DFT results

When Ge on In's site in bixbyite In2O3 (Ia-3) (S6-symmetric In site, charge +1, no free-carrier scattering, 1e20 defects/cm³) is calculated with HSE06 (partly with r2SCAN force constants) + T-matrix and Boltzmann transport (remark: the same calculation in r2SCAN missed its lab check on dopants that give free carriers), the mean phonon-defect scattering rate at 0.5 THz (mass perturbation only) is 0.0020 ns⁻¹, the mean phonon-defect scattering rate at 1 THz (mass perturbation only) is 0.031 ns⁻¹, the mean phonon-defect scattering rate at 1.5 THz (mass perturbation only) is 0.16 ns⁻¹, the mean phonon-defect scattering rate at 2 THz (mass perturbation only) is 0.55 ns⁻¹, the mean phonon-defect scattering rate at 3 THz (mass perturbation only) is 6.2 ns⁻¹ and the mean phonon-defect scattering rate at 4 THz (mass perturbation only) is 15 ns⁻¹.
We ran RPBE//rev-vdW-DF2 on dissociation of adsorbed SiI<sub>4</sub> into SiI<sub>3</sub>* and I* on Si-terminated t-MoSi<sub>2</sub>(112) (tetragonal) (remark: not checked against measurements; an adsorbate has partly split) and found that its ΔE of reaction with adsorbates at infinite separation is -0.58 eV.
We ran PBE0-D3(BJ)//ωB97X-D3(BJ) on the gas-phase dissociative electron attachment e⁻ + CClBrI → CClI + Br⁻ (remark: not checked against measurements) and found that its thermodynamic threshold energy at 0 K is -0.68 eV.
When a 3-layer MoSe<sub>2</sub> nanosheet with AbA CaC AbA interlayer registry (sites lettered from the bottom, anions in capitals, doped by two symmetric gates, carriers at 300 K, atoms held fixed) is calculated with DFT (LDA) (remark: not checked against measurements; rough if the carriers fill a light pocket), the Fermi-level offset E<sub>F</sub> − E<sub>v</sub> at a p-type sheet carrier concentration of 3×10¹³ cm⁻² is -68 meV, the Fermi-level offset E<sub>F</sub> − E<sub>v</sub> at a p-type sheet carrier concentration of 1×10¹³ cm⁻² is -9 meV, the Fermi-level offset E<sub>F</sub> − E<sub>v</sub> at a p-type sheet carrier concentration of 0.3×10¹³ cm⁻² is 31 meV, the E<sub>F</sub> − E<sub>C</sub> at n = 0.3×10¹³ cm⁻² is -67 meV, the E<sub>F</sub> − E<sub>C</sub> at n = 1×10¹³ cm⁻² is -33 meV and the E<sub>F</sub> − E<sub>C</sub> at n = 3×10¹³ cm⁻² is 2 meV.
We ran HSE06-D3(BJ)//r2SCAN+rVV10 on the reaction Cu* + CH3CN(g) → Cu(CH3CN)* at a top Cu atom (originally bonded to 4 Cl) on CuCl2(001) (1.67 nm² cell) (remark: not checked against measurements; a lower magnetic state may exist; a state may be metastable; another spin state is close in energy; includes a change of distant moments) and found that its reaction energy of the ligand uptake step is 0.48 eV.
We ran r2SCAN+rVV10 on C_S point defect in suspended monolayer 2H-MoS<sub>2</sub> (remark: not checked against measurements) and found that its formation energy when neutral (from graphite and α-S) is 3.88 eV.
When Mg migration by the interstitial mechanism in monoclinic ZrO2 (P21/c) (path: the lowest for long-range travel, charge +2) is calculated with DFT (r2SCAN) (remark: a rival form or path lies close; not checked against measurements), the migration volume ΔV<sub>m</sub> = ∂E<sub>m</sub>/∂P is 8.2 Å3, the strain derivative of the migration barrier for biaxial strain in the (001) plane (tensile positive) is -82 meV/% and the slope of the hopping barrier versus tensile strain for uniaxial loading along [100] is -38 meV/%.
We ran DFT (r2SCAN) on a Ga atom (bonded to 5 O; 3.45 Å from the defect) at an O vacancy holding one H (charge -1; as H on metal; the missing O was bonded to 2 Ga and 1 Zn; nearest metals In at 2.0 Å, In at 2.1 Å, In at 2.4 Å, Ga at 2.8 Å and Ga at 3.5 Å) in am-InGaZnO<sub>4</sub> (remark: such values missed their lab check; a learned potential made the glass; it may ionize in a larger cell; metals trap two of the electrons, and in HSE06 such forms are almost never as stable as charge +1) and found that its nuclear quadrupole coupling constant C_Q of ⁷¹Ga is -13.4 MHz and its η<sub>Q</sub> is 0.40.
When the Σ65 (11 3 0)[001] symmetric tilt grain boundary in bcc Mo is calculated with RPBE (remark: the same calculation in r2SCAN missed its lab check), the grain-boundary energy, γ<sub>GB</sub> is 1.920 J m-2.
When V_Si near the interface of SiO<sub>2</sub> on the polar faces of 4H-SiC (3.2 Å into the 4H-SiC from interface 1, the Si face, (0001), of 4H-SiC against SiO2, at a site bonded to 4 C) is calculated with hybrid DFT (HSE06) (remark: one site in one model; this method missed its lab check), the -1/-2 trap level above the valence band edge of 4H-SiC is 2.12 eV, the -1/-2 transition level below the CBM of 4H-SiC is 1.02 eV, the -1/-2 CTL referenced to the VBM of amorphous SiO<sub>2</sub> is 4.25 eV, the (-1/-2) charge transition level below the CBM of amorphous SiO<sub>2</sub> is 3.22 eV, the -2/-3 trap level above the valence band edge of 4H-SiC is 2.75 eV and the -2/-3 transition level below the CBM of 4H-SiC is 0.39 eV.
We ran hybrid DFT (HSE06) on a regular Zn-O bond near the interface of amorphous SiO2 on amorphous InGaZnO4 (model 2) (0.1 Å into the amorphous SiO2 from interface 1, total charge 0, reaction: Zn-O + H2O → Zn-OH + H-O) (remark: one path at one site in one model; not checked against measurements) and found that its initial-state energy relative to the isolated neutral site and gas-phase H<sub>2</sub>O is 0.71 eV, its transition-state energy relative to the isolated neutral site and gas-phase H<sub>2</sub>O is 0.74 eV and its final-state energy relative to the isolated neutral site and gas-phase H<sub>2</sub>O is 0.08 eV.
When Nb at the Si position in α-quartz SiO<sub>2</sub> (P3<sub>2</sub>21) (charge 0, spin 1/2, about C2 symmetry, nucleus: O with 2 Si at 1.61 Å, 4.26 Å from the atom with the most spin, mean of 2 alike) is calculated with DD-PBE0 on HSE06 geometries, the ¹⁷O hyperfine coupling (A<sub>xx</sub> + A<sub>yy</sub> + A<sub>zz</sub>)/3 is -0.34 MHz, the anisotropic ¹⁷O hyperfine coupling constant b (A∥ = a + 2b) is -0.14 MHz, the nuclear quadrupole coupling constant of ¹⁷O is -5.13 MHz and the N↑ − N↓ in the atom's Voronoi cell is 0.000 electrons.
When C on O's site in α-Al2O3 (R-3c) (charge +2, atom: C with 2 O at 1.54 to 1.60 Å and 3 Al at 2.02 to 2.14 Å, part of the defect) is calculated with PBEsol ΔSCF on r2SCAN geometries (remark: such values missed their lab check; less sure, as charge may have moved towards the hole), the C 1s core-level binding energy shift relative to substitutional C on the Al site in charge state +1 is -4.51 eV.
We ran DFT-PBEsol on B2 C1 Ni2 Y1 (I4/mmm) (r2SCAN structure) and found that its resistivity–mean free path product for transport along a, constant-λ approximation is 9.52 ×10⁻¹⁶ Ω m², its (ρ₀λ)_c, constant mean free path is 11.3 ×10⁻¹⁶ Ω m² and its ρλ product (constant mean free path, from the direction-averaged conductivity) is 10.1 ×10⁻¹⁶ Ω m².
We ran transition-state theory on optB88-vdW//r2SCAN+rVV10 on the reaction [C4H9S]* + HfCl4 → Cl* + [C4H9S]HfCl3 at a full inhibitor layer of butanethiol (bound by BuSH + OH* → C4H9S* + H2O; 3.3 per nm²), less one molecule per cell, on amorphous HfO2 with 6.7 OH per nm² (1.19 nm² cell, gas at 10 Pa) (remark: not checked against measurements; from a constrained structure, not a true saddle; one patch of a glass that a learned potential made; the constraint may raise the top; with estimated vibrations) and found that its base-10 logarithm of the unimolecular rate constant from the adsorbed state in s⁻¹ at 250 °C is 5.4.
When adsorption structure of CF<sub>2</sub> on bare, non-hydroxylated β-Ga<sub>2</sub>O<sub>3</sub>(010) (coverage 0.73 per nm², intact) is calculated with HSE06-D3//r2SCAN+rVV10 (remark: not checked against measurements; the surface is metastable, as it has a lower form; at best metastable, as a reacted form is lower in r2SCAN+rVV10; a bond of the surface opens), the E<sub>slab</sub>+ads − E<sub>slab</sub> − E<sub>ads</sub>,free is -2.67 eV.
We ran PBEsol + Landauer transport on the Σ13 (320)[001] symmetric tilt grain boundary in rock-salt TiC (remark: the same calculation in r2SCAN missed its lab check on pure metals' clean boundaries) and found that its specific resistance is 6.63 fΩ m², its average reflection probability R is 67.9 % and its areal Landauer conductance is 0.1024 ×10¹⁵ S/m².
When an O atom (bonded to 2 In and 2 Zn at 2.05 to 2.13 Å) in amorphous ternary oxide containing indium and zinc in a mole ratio of 2 to 1 (defect-free, quenched sample 1) is calculated with LAK on r2SCAN geometries (remark: such values missed their lab check; a learned potential made the glass; the sign means little, as η is near 1), the ¹⁷O quadrupolar coupling constant C_Q is 2.53 MHz.
We ran rev-vdW-DF2//r2SCAN+rVV10 on the reaction PH3(g) → PH2* + H* (dissociative adsorption) at the two atoms of one dimer (bare Si and bare Si) on bare Si(001)-2×1 surface with one Ga atom buried just below the reaction site (2.36 nm² cell) (remark: r2SCAN+rVV10 missed its lab check on barriers) and found that its TS energy vs. separated reactants is -0.41 eV and its barrier for the reverse reaction is 1.65 eV.
We ran HSE06 on r2SCAN+rVV10 geometries on Pca2_1 HfO<sub>2</sub>:(La,Sc) with 3.12% La and 3.12% Sc on the cation sublattice and 1.56% charge-compensating V_O on the O sublattice (stress-free, one quasi-random Hf30LaScO63 cell, uniform polarization reversal through the tetragonal structure) (remark: the tetragonal structure is distorted) and found that its calculated band gap (at the transition state) is 5.7 eV.
We ran DFT (r2SCAN) on Mg substituting for Ni at the Σ3 (112)[1-10] symmetric tilt grain boundary in CsCl-type NiAl (1.24 solute atoms per nm²) (remark: not checked against measurements) and found that its E<sub>seg</sub> (best site, relative to the matching site in bulk NiAl, negative if bound) is -0.47 eV.
When Ta(NH)F<sub>3</sub>* dissociation to Ta(NH)F<sub>2</sub>* + F* over ε-TaN(10-11) with N termination is calculated with harmonic transition-state theory on optB88-vdW//rev-vdW-DF2 (remark: the same calculation in rev-vdW-DF2 missed its lab check on barriers; an earlier saddle may be higher), the log10 k<sub>fwd</sub> (s⁻¹) at 200 °C is 9.1, the log10 k<sub>fwd</sub> (s⁻¹) at 300 °C is 9.8, the log10 k<sub>fwd</sub> (s⁻¹) at 400 °C is 10.4 and the log10 of the reverse rate constant in s⁻¹ at 300 °C, per site at unit coverages is 4.6.
We ran rev-vdW-DF2 on Ru in place of one Nb atom 4.6 Å below the Nb(110) surface (remark: this method missed its lab check on pure metals) and found that its E<sub>sub</sub> (Ru replacing Nb, solid Ru and Nb as references) is -1.07 eV.
When the etch step *PtCl2 + *Cl → PtCl3(g) (the Pt is an adatom, and takes Cl from the terrace) on Pt(111) bearing 5.6 terrace Cl per nm² (1.07 nm² cell) is calculated with transition-state theory on RPBE//r2SCAN+rVV10 (remark: not checked against measurements; its electronic state is in doubt; the products lie above the transition state), the log10 of the barrier-crossing rate constant in s⁻¹ at 25 °C is 5.2, the log10 of the barrier-crossing rate constant in s⁻¹ at 250 °C is 8.3 and the log10 of the barrier-crossing rate constant in s⁻¹ at 600 °C is 9.9.
When LaIn3 (Pm-3m) is calculated with DFT (r2SCAN), the cell parameter a is 4.769 angstrom. When it is measured, a = 4.732 Å.
When the etch step (*Ge)(*GeH)(*Si)Si(OH) + H2O(g) → (*Ge)(*Si)Si(OH)2 + *GeH2 (H2O breaking the Si-Ge dimer bond) on H/Si<sub>0.5</sub>Ge<sub>0.5</sub>(100)-(2×1) at a coverage of one H on each dimer atom (at the Si that starts bonded to O at 1.66, Si at 2.36, Ge at 2.40 and Ge at 2.46 Å, whose 2.46 Å bond breaks, 1.22 nm² cell) is calculated with HSE06-D3(BJ)//r2SCAN+rVV10 with a ωB97M-V cluster correction (remark: not checked against measurements; one random arrangement of the alloy), the reactant adsorption energy (negative if bound) is -0.43 eV and the E(product) − E(separated reactants) is -1.12 eV.
We ran harmonic transition-state theory on optB88-vdW//rev-vdW-DF2 on SiH<sub>4</sub>(ads) → SiH<sub>3</sub>(ads) + H(ads) on TiSi<sub>2</sub>(111) (C54 phase, Si termination, Cl precoverage 7.3 nm⁻²) (1.36 nm² cell) (remark: the same calculation in rev-vdW-DF2 missed its lab check on clean surfaces' barriers; the layer has a lower arrangement that the search missed; the surface itself rearranges; counts from the reactant's rearranged layer; the top may be too high, as its layer is in a higher form than the reactant's; may include a further rebuilding of the surface; any barrier to entering the layer is left out) and found that its log10(reaction probability per collision from the gas) at 300 °C, site blocking by the layer ignored is -6.1.
When ZnO (space group P63mc) doped with 2.6×10²¹ cm⁻³ Sc (6.25% of the Zn sublattice) (periodic array of neutral dopants, at the undoped r2SCAN lattice, no spin-orbit coupling) is calculated with DFT (r2SCAN) (remark: the same calculation in HSE06 missed its lab check), the Fermi energy measured from the top of the valence band is 2.977 eV, the energy upshift ΔE of the fundamental absorption edge is 1.974 eV, the electron conductivity effective mass is 0.590 mₑ and the unscreened plasma energy ħω_p is 2.49 eV.
We ran harmonic transition-state theory on rev-vdW-DF2 on the dissociation of Co(CH<sub>3</sub>N(CH<sub>3</sub>)CH<sub>2</sub>CHN(CH<sub>3</sub>)CH<sub>3</sub>)* into Co* and CH<sub>3</sub>N(CH<sub>3</sub>)CH<sub>2</sub>CHN(CH<sub>3</sub>)CH<sub>3</sub>* on Si-terminated CoSi<sub>2</sub>(111) (remark: this method missed its lab check on barriers) and found that its log10 k<sub>fwd</sub> (s⁻¹) at 200 °C is 4.5, its log10 k<sub>fwd</sub> (s⁻¹) at 300 °C is 6.1, its log10 k<sub>fwd</sub> (s⁻¹) at 400 °C is 7.3 and its log10 of the reverse rate constant in s⁻¹ at 300 °C, per site at unit coverages is 9.3.
We ran HSE06 on r2SCAN geometries on an In atom (bonded to 5 O; to 6 O without the defect; 2.37 Å from the defect) at an O vacancy (charge +2; the missing O was bonded to 4 In; nearest metals In at 2.3 Å, In at 2.4 Å, In at 2.5 Å, In at 2.6 Å and In at 3.6 Å) in a-In–Ga–Zn–O with cation ratio In:Ga:Zn = 3:1:1 (remark: such values missed their lab check, which had only other elements; a learned potential made the glass) and found that its ¹¹⁵In quadrupole coupling C_Q (eQV_zz/h) is -356 MHz.
We ran DFT (r2SCAN) on (210) cleavage of Al1 Ru1 (Pm-3m) (cut between atomic planes 0.67 Å apart, with Ru outermost on one side and Al on the other) (remark: not checked against measurements; r2SCAN probably overstates the clean faces' magnetism) and found that its relaxed cleavage energy (sum over both faces, 1×1 cell) is 5.38 J m-2, its rigid W<sub>sep</sub> (both faces together, unrelaxed) is 5.71 J m-2, its maximum traction under rigid separation is 36.0 GPa, its critical opening δ<sub>c</sub> at peak cohesive stress is 0.6 angstrom and its unrelaxed cleavage energy per broken bond is 0.51 eV.
When an O atom (neighbours Ga at 1.85 Å (which has 3 O), Ga at 1.86 Å (4 O), Zn at 1.90 Å (4 O); 2.89 Å from the defect) at an O vacancy (charge +1; the missing O was bonded to 2 Ga and 1 Zn; nearest metals Ga at 1.6 Å, Zn at 2.0 Å, Ga at 2.5 Å, Zn at 2.9 Å and Ga at 3.1 Å) in amorphous Ga-Zn oxide (Ga:Zn = 2:1) is calculated with DFT (r2SCAN) (remark: a learned potential made the glass; this form is never the stable one in HSE06), the s-projected atomic spin population (PAW sphere) is 0.005 electrons and the p-orbital spin population in the atom's PAW sphere is 0.042 electrons.